Crystal  Space group  System  Theory  Volume [Å³/atom]  measured
CsRbH2Br4  I422  -  LAK  32.3  -
zinc-blende ZnS  -  +0.5% equibiaxial strain in (111)  DFT (PBEsol)  19.3  unstrained ZnS (F-43m): volume = 20.51 Å³/atom (diffraction)